First-principles data

With PBEsol, we obtain for SrLa2S2F4 (I4/mmm, tetragonal) a static dielectric constant of 14.1.

With PBEsol, we obtain for Mg2AgAlSe4 (I-42m) a static dielectric constant of 8.1.

Calculations on BaGe4O9 (P321, trigonal) (+1.6% (11-20) biaxial strain, out-of-plane dimension fixed) with r2SCAN yield a static dielectric constant of 10.8.

Calculations on K2UO4 (I4/mmm, tetragonal) ((100) biaxial strain, ε = +2%) with PBEsol yield a static dielectric constant of 14.3.

With r2SCAN, we obtain for La3CuHfS7 (P63, hexagonal) (remark: doubtful: it relaxed to a cell whose proportions differ from the given one's by over 8%) a static dielectric constant of 14.9.

With PBEsol, we obtain for BaCuSF (P4/nmm, tetragonal) a static dielectric constant of 13.8.

Calculations on H8NC3Cl (P21/c, monoclinic) with r2SCAN yield a static dielectric constant of 4.1.

With PBEsol, we obtain for LiBGeO4 (I-4, tetragonal) a static dielectric constant of 6.6. Measurements on it find a static permittivity of 6.28 (polycrystal, 97% dense, Hakki-Coleman microwave resonator).

With PBEsol, we obtain for pyrite-type MgTe2 (Pa-3, cubic) (remark: doubtful) a static dielectric constant of 14.7.

Calculations on Cs2MgSnS4 (I-42m, tetragonal) with PBEsol yield a static dielectric constant of 7.7.

Calculations on HfSnSi2O8 (I-4m2) with PBEsol yield a static dielectric constant of 11.8.

Calculations on alpha-cristobalite GeO2 with PBEsol yield a static dielectric constant of 5.7. In experiments on GeO2 (P42/mnm), the static permittivity is 14.5 (single crystal, in the basal plane, infrared reflectance).